First-principles data

Formula, Symmetry, Case, Method, Remark, Result, experimental value
tetragonal AlGe₅Ni₄Ru₂, "I4/mmm, no. 139", -, SOGGA, -, heat of formation -0.3 eV/atom, -
Cu2TeCl6, R-3, -, LDA, -, modulus of rigidity (Hill average) 9.04 GPa; Hill Young's modulus EH 24.05 GPa; elastic stiffness constant C11 45.98 GPa; elastic stiffness constant C12 20.79 GPa; elastic stiffness constant C13 13.88 GPa, -
rhombohedral Br₄RaSr, "R3̄m, no. 166", +1% biaxial strain in the (0001) plane, PBEsol, -, εs 9, -
tetragonal CsNa₄Rb₃Se₂Te₂, "I4mm, no. 107", -, PBEsol, -, bulk elastic modulus 19 GPa, -
trigonal AuNiSb₂, "P3̄m1, no. 164", -, vdW-DF-C09, -, heat of formation 0.0 eV/atom, -
tetragonal BrLa₃O₄, "P4/mmm, no. 123", -, PBEsol, -, average electron effective mass 0.48 mₑ, -
Ti2TaNi, P4/mmm, on the lattice of Ti2MoNi, r2SCAN, -, N(E) within ~0.2 eV of EF 1.095 states/eV per atom; mean Fermi speed 3.536 10⁵ m/s, -
orthorhombic BiCaN, "Pmmn, no. 59", -, SCAN+rVV10, -, atomic volume 21 A^3/atom, -
orthorhombic Br₂Cl₂Cs₂Pt, "Pmm2, no. 25", -, LDA, -, theoretical band gap 1.7 eV, -
tetragonal calcium magnesium dioxide, "P4/nmm, no. 129", -, HSE06, -, theoretical band gap 4.4 eV, -
tetragonal Na₂SnTe₄Zn, "I4̄, no. 82", -, MACE-MPA-0 (machine-learned potential), without LO-TO splitting, top zone-centre optical mode 174 cm⁻¹, -
monoclinic As₂In₆PSb₃, "C2, no. 5", -, r2SCAN+D3(BJ), -, heat of formation -0.3 eV/atom, -
tetragonal CuHg₂InSe₄, "I4̄, no. 82", -, LDA, -, "elastic stiffness constant C44 27.83 GPa; Poisson's ratio from the Hill-averaged bulk and shear moduli 0.360; speed of sound (longitudinal, polycrystalline) 3.489 km s⁻¹; polycrystalline transverse sound velocity 1.630 km s⁻¹; θD^el 184.9 K", -
Ba2Ti3MnAs4O2, Fmmm, -, PBEsol, -, mean Mn–neighbor distance (2 nearest neighbors) 1.979 Å, -
trigonal HfMoPtS₆, "P3m1, no. 156", -, BEEF-vdW, -, heat of formation -0.8 eV/atom, -
Hf2NS, P63/mmc, -, SOGGA, -, N(E) within ~0.2 eV of EF 0.397 states/eV per atom, -
triclinic CaGe₂O₅, -, -, PBEsol, -, εs 12, "CaGe2O5 (phase not stated): static permittivity 10.9 (ceramic, at 10 GHz)"
monoclinic CdCsLiO₂, "C2/m, no. 12", -, PBEsol, -, minimum optical phonon frequency ω_min at the Γ point (imaginary modes negative) 26.05 cm⁻¹; mean clamped-ion dielectric constant 4.274; polarization-averaged long-wavelength refractive index 2.067, -
FeB-type titanium monosilicide, -, +3.38% shear strain between [100] and [010], CHGNet 0.3.0 (machine-learned potential), -, minimum optical phonon frequency ω_min at the Γ point (imaginary modes negative) 117.8 cm⁻¹, -
SrCa3O4, Pm-3m, -, WC, -, heat of formation -3.1 eV/atom, -
cubic BaPdTe, "F4̄3m, no. 216", -, PBEsol, -, heat of formation -1.0 eV/atom, -
LiFeZr2O6, R3, -, Hartree-Fock, without LO-TO splitting, top zone-centre optical mode 761 cm⁻¹, -
beta-dimagnesium silicide, -, -1% biaxial strain in the (111) plane, HSE06, -, theoretical band gap 0.5 eV, "unstrained Mg2Si (antifluorite, Fm-3m): band gap 0.77 eV (0 K)"
CdPb3SeTe3, R3m, -, HSE06, -, theoretical band gap 0.9 eV, -
cubic CdPt₄Sc, "F4̄3m, no. 216", -, WC, doubtful: it includes the strain energy of another functional's geometry, heat of formation -0.7 eV/atom, -
tetragonal YC2, I4/mmm, -2% biaxial strain in the (001) plane, rev-vdW-DF2, -, atomic volume 13 A^3/atom, unstrained YC2 (I4/mmm): volume 13.95 Å³/atom (diffraction)
orthorhombic BrCa₂I₅K₂, "Amm2, no. 38", -, HSE06, -, theoretical band gap 4.7 eV, -
rhombohedral H₆Li₂MgZn, "R3, no. 146", -, vdW-DF2, -, average electron effective mass 0.41 mₑ, -
cubic Ba₂CrO₆Sb, "Fm3̄m, no. 225", -, PBEsol, -, minimum optical phonon frequency ω_min at the Γ point (imaginary modes negative) 65.17 cm⁻¹, -
tetragonal Hf₃Se₂, "I4/mmm, no. 139", +0.5% uniaxial strain along [110], HSE06+D3(BJ), -, N(E) within ~0.2 eV of EF 0.260 states/eV per atom; strain energy per atom 0.492 meV/atom; uniaxial stress (tension positive) 1.540 GPa, -
cubic calcium difluoride, "Fm3̄m, no. 225", started as fluorite, B3PW91, -, theoretical band gap 9.7 eV, band gap 12.6 eV
tetragonal magnesium boronitride, "P4/mmm, no. 123", -, MACE-MPA-0 (machine-learned potential), -, "elastic stiffness constant C44 33.62 GPa; Poisson's ratio from the Hill-averaged bulk and shear moduli 0.269; speed of sound (longitudinal, polycrystalline) 7.612 km s⁻¹; polycrystalline transverse sound velocity 4.282 km s⁻¹; θD^el 639.8 K", -